delta′-NbN (P63/mmc), -3% biaxial strain in the (11-20) plane / r2SCAN / total density of states (TDOS) at E<sub>F</sub> 0.182 states/eV per atom / Fermi-surface average of v<sub>F</sub> 5.378 10⁵ m/s
O8 Ti1 V2 W1 (No. 6) / WC / average volume per atom 10.3 Å³ per atom
MgLuIn3Al3 (P-4m2), on the lattice of MgLuIn3Ga3 / PBE / calculated band-gap energy 0.00 eV
Hf1 Ni1 O3 (No. 148) / r2SCAN (remark: doubtful) / harmonic mean of the directional hole effective masses 4.761 mₑ
Al5Ga3 (C2/m) / PBEsol / average volume per atom 16.8 Å³ per atom
Pt1 S4 Sn1 (No. 156), -2.4% [11-20] uniaxial strain, lateral dimensions fixed / PET-OMat-S+D3(BJ) (machine-learned potential) / ΔE vs. the undeformed cell 5.875 meV atom⁻¹ / applied uniaxial stress (σ > 0 for tension) -3.926 GPa
Al2 Br1 Cl2 P1 (No. 10), sheared by +1.5% between the [001] and [010] axes / HSEsol (remark: doubtful: the cell may not be fully relaxed) / calculated band-gap energy 2.68 eV
HfPtSe4 (P2/m) / PET-OMat-S (machine-learned potential) (remark: doubtful: it includes the strain energy of another functional's geometry) / ΔE<sub>f</sub> -0.77 eV atom⁻¹
ScMn2O4 (Imma) / r2SCAN / net spin moment 0.00 μB/atom
MnFe3B4 (Pm), -2% biaxial strain in the (001) plane / PBEsol / cell parameter a 3.924 Å / cell parameter along the b axis 2.893 Å / lattice parameter c 5.472 Å / density ρ 7.103 g cm⁻³ / average nearest-neighbor distance 1.938 Å / minimum distance from Fe to its nearest neighbors 2.098 Å
Ge5SnN8 (I-4) / PET-MAD-S 1.6 (machine-learned potential) / average volume per atom 11.9 Å³ per atom
Ca1 Mg3 (No. 139), at the lattice parameters of CaAg<sub>3</sub> / PBEsol / average DOS within approximately ±0.2 eV of the Fermi level 0.653 states/eV per atom / Fermi-surface average of v<sub>F</sub> 5.501 10⁵ m/s
bcc barium / r2SCAN / average volume per atom 64.6 Å³ per atom; vs measured: volume = 63.44 Å³/atom (300 K, diffraction)
Ga1 S1 Te1 Tl1 (No. 6) / PET-OMat-S (machine-learned potential) (remark: doubtful: it relaxed to a cell whose proportions differ from the given one's by over 8%) / ΔE<sub>f</sub> -0.23 eV atom⁻¹
Al1 As1 In1 P1 (No. 160), (0001) plane strained biaxially by +2% / HSE06@PBE / calculated lowest direct bandgap 1.460 eV
33R-silicon carbide (No. 160), +1.6% [0001] uniaxial strain, lateral dimensions fixed / r2SCAN / calculated band-gap energy 2.29 eV; vs measured: unstrained SiC (33R, R3m): band gap = 3.0 eV (4.2 K)
Nb1 S5 Ta1 (No. 38), 3 GPa / optB88-vdW / average DOS within approximately ±0.2 eV of the Fermi level 0.587 states/eV per atom
Fe6 Ge4 Li1 (No. 166), (0001) plane strained biaxially by -0.75% / PBEsol (remark: doubtful: the average over energy may be far from the value at the Fermi level itself, and can even change the other way) / average DOS within approximately ±0.4 eV of the Fermi level 0.739 states/eV per atom / spin polarisation near the Fermi level -51.95 %
Fe2 W1 (No. 194) / rSCAN / average DOS within approximately ±0.4 eV of the Fermi level 0.951 states/eV per atom / spin polarisation near the Fermi level -7.53 % / largest on-site spin moment 2.391 Bohr magnetons
Ba2ZrPbO6 (P4/mmm), +1.2% biaxial strain in the (001) plane / PBEsol / calculated lowest direct bandgap 0.860 eV
La2 Ni1 O6 Sn1 (No. 14), (001) plane strained biaxially by +1% / MACE-MPA-0 (machine-learned potential) / ΔE vs. the undeformed cell 1.693 meV atom⁻¹ / mean biaxial stress (tension positive) 2.029 GPa
C1 S1 Sn2 (No. 194) / rSCAN (remark: doubtful: it includes the strain energy of another functional's geometry) / ΔE<sub>f</sub> 0.53 eV atom⁻¹
SnCl4 (P2/c) / PBE+D3(BJ) (remark: doubtful) / harmonic mean of the directional hole effective masses 1.931 mₑ
Al1 C2 Ge1 Sc4 (No. 187) / rev-vdW-DF2 / average DOS within approximately ±0.2 eV of the Fermi level 0.409 states/eV per atom
La2Co3Cu3 (Pmmm), -1.2% biaxial strain in the (001) plane / LDA (remark: doubtful) / strain perpendicular to the (001) plane 1.428 %
As3 Ga1 In2 (No. 44) / PBEsol / density ρ 5.528 g cm⁻³ / average nearest-neighbor distance 2.514 Å / cell parameter a 4.196 Å / cell parameter along the b axis 12.60 Å / lattice parameter c 5.955 Å / ⟨d<sub>NN</sub>⟩ (As site, 4-fold coordination) 2.576 Å
orthorhombic ytterbium dihydride, [100] axis strained uniaxially by +2% / rSCAN (remark: 4f levels left out) / calculated lowest direct bandgap 4.485 eV
Al2 La1 O6 Y1 (No. 155), sheared by +3.6% between the [1-100] and [0001] axes / HSE06@PBE / calculated lowest direct bandgap 5.905 eV
As1 Ca3 I3 (No. 221) / PBE0@PBE / calculated lowest direct bandgap 2.859 eV
ZrTaSiGe (Pmmm) / PBE / d<sub>max</sub> from Si to its first coordination shell 2.710 Å
SnPb2Si3Ge6 (P31m), -1.6% biaxial strain in the (0001) plane / PBEsol (remark: without LO-TO splitting) / maximum zone-center phonon frequency (no LO-TO splitting) 354 cm^-1
ordered WS<sub>0.5</sub>Se<sub>1.5</sub>, nanosheet / PBE / calculated lowest direct bandgap 1.591 eV